When tetragonal KNiPS4 (P42/mnm) (ε_biax = +1% in the (001) plane) is calculated with PBEsol, the V/N is 26.4 Å^3/atom.
When Pb3Si5 (Cm) is calculated with rev-vdW-DF2 (remark: doubtful: it includes the strain energy of another functional's geometry), the E_f is 0.32 eV per atom.
We ran PBE on monoclinic HfN4Si2 (Cc) and found that its V/N is 10.9 Å^3/atom.
When tetragonal HfO6Sr2Ti (P4/mmm) (at 6 gigapascals) is calculated with PBEsol (remark: doubtful), the hole eff. mass (directional harmonic avg.) is 1.197 m_e.
We ran PBEsol on infinite-layer SrFeO2 (P4/mmm) (remark: doubtful: it includes the strain energy of another functional's geometry) and found that its E_f is -2.02 eV per atom.
When rhombohedral AsBIn4Sb4 (R3m) is calculated with PET-OMAD-S (machine-learned potential), the min. optical phonon freq. at Γ (imag. as negative) is 24.97 cm⁻¹.
When orthorhombic BaO6SrTi2 (Amm2) (+1% equibiaxial strain in (010), other strain components zero) is calculated with PBEsol, the average nearest-neighbor distance ⟨dNN⟩ is 2.062 Å, the shortest Ti–neighbor distance in the first coordination shell is 1.870 Å and the d_max from Ti to its first coordination shell is 2.111 Å.
We ran PBE on orthorhombic Al2HfO6Pb (Imm2) (ε_biax = -3% in the (010) plane) and found that its d_max from O to its first coordination shell is 2.168 Å and its strain perpendicular to the (010) plane is 3.515 %.
We ran PET-OMat-S (machine-learned potential) on HfV3O8 (Cmmm) and found that its min. optical phonon freq. at Γ (imag. as negative) is 82.09 cm⁻¹.
When orthorhombic Au2GeK2Se4 (Fddd) (using the K2Ag2GeSe4 cell parameters) is calculated with PBE, the min. optical phonon freq. at Γ (imag. as negative) is 12.76 cm⁻¹.
When seifertite (O2Si) (Pbcn) is calculated with PBE, the crystallographic density Dx is 4.215 g/cm^3, the average nearest-neighbor distance ⟨dNN⟩ is 1.779 Å, the a-axis length is 4.114 Å, the unit cell dimension b is 5.082 Å, the c is 4.528 Å and the mean bond length between the Si site and its 6 nearest neighbours is 1.801 Å. As measured, it has a density of 4.3 g/cm³ (seifertite) and a = 4.099, b = 5.018, c = 4.547 Å (powder, on the paper's own axes).
We ran PET-OMat-S (machine-learned potential) on α-GaN (ε_biax = +0.75% in the (0001) plane) and found that its V/N is 11.9 Å^3/atom. When unstrained GaN (P63mc) is measured, the volume is 11.52 Å³/atom (diffraction).
We ran optB88-vdW on TiO2(B) (C2/m) and found that its E_f is -3.50 eV per atom. Experimentally, TiO2 (rutile, P42/mnm) has a formation enthalpy of -218 kcal/mol (298 K).
We ran r2SCAN on CO2 (P6422) and found that its ΔE relative to P41212 is 260.8 meV/atom.
When rhombohedral BiNa2O6Sb (R3) (ε_biax = +0.5% in the (0001) plane) is calculated with PBE+D3(BJ), the effective mass of electrons is 0.42 m_e.
We ran PBE+U on monoclinic CoCr3Li3O8 (C2/m) and found that its E_f is -2.17 eV per atom.
When rhombohedral Hf3N5Nb2 (R-3m) is calculated with r2SCAN+rVV10, the near-Fermi-level density of states (DOS, window half-width ≈ 0.2 eV) is 0.333 states/eV per atom.
We ran LDA on trigonal AsFMnZn (P3m1) (at 6 gigapascals) and found that its total magnetic moment per atom is 1.14 Bohr magnetons per atom.
When Ca2TiGeN4 (I-4) (-3% biaxial strain in the (001) plane) is calculated with PBEsol, the V/N is 13.9 Å^3/atom.
We ran MACE-MPA-0 (machine-learned potential) on tetragonal CGePb2 (P-4m2) and found that its elastic stiffness constant C44 is 23.17 GPa, its polycrystalline Poisson's ratio ν (Hill average) is 0.357, its longitudinal sound speed in the polycrystalline material is 3.058 km s⁻¹, its vt (polycrystal) is 1.442 km s⁻¹ and its Debye characteristic temperature from elastic data is 165.3 K.
We ran PBEsol on rhombohedral HgMgTe2 (R3m) and found that its V/N is 33.9 Å^3/atom.
When orthorhombic Pb4S5Sn (Immm) ([100], [001] shear strain component = +2.25%) is calculated with r2SCAN, the average nearest-neighbor distance ⟨dNN⟩ is 2.923 Å, the shortest Pb–neighbor distance in the first coordination shell is 2.934 Å and the d_max from Pb to its first coordination shell is 3.041 Å.
When KLaHf2O6 (Pmm2) is calculated with SevenNet-0 (machine-learned potential), the B0 is 144 GPa.
When tetragonal CuO (P42/mmc) (+2% axial strain along [100] at fixed cross-section) is calculated with PBE, the average nearest-neighbor distance ⟨dNN⟩ is 1.968 Å, the shortest O–neighbor distance in the first coordination shell is 1.964 Å and the d_max from O to its first coordination shell is 1.980 Å.
We ran PBEsol on tetragonal Ba2O6SnZr (P4/mmm) (ε_biax = -2.4% in the (110) plane) and found that its low-frequency dielectric constant is 30.7.
When monoclinic Ge7Si (C2/m) (ε_biax = +1% in the (001) plane) is calculated with Tersoff (force field), the V/N is 22.6 Å^3/atom.
When Co4InP10 (R3m) is calculated with PBE, the highest spin moment of any atom is 0.000 μB.
We ran PBE+D3(BJ) on In4Se3S (Pm) and found that its calculated lowest direct band-gap energy E_dir is 0.369 eV.
When B3P2As (I-4m2) (+1% uniaxial strain along [100], other dimensions held) is calculated with r2SCAN, the hole eff. mass (directional harmonic avg.) is 0.255 m_e, the total energy per atom referenced to zero strain is 1.401 meV/atom and the longitudinal stress in uniaxial tension (+) or compression (−) is 3.784 GPa.
When a sheet of Sb2Se2Te (+0.8% biaxial strain in its plane) is calculated with GLLB-SC, the hole eff. mass (directional harmonic avg.) is 0.493 m_e.
When rhombohedral AlLaO3 is calculated with PBE0@PBE, the calculated lowest direct band-gap energy E_dir is 6.688 eV. Measurements on it find a band gap of 5.6 eV (single crystal, optical measurement).
We ran PET-OMat-S (machine-learned potential) on SnGe9 (Imm2) and found that its B0 is 53 GPa.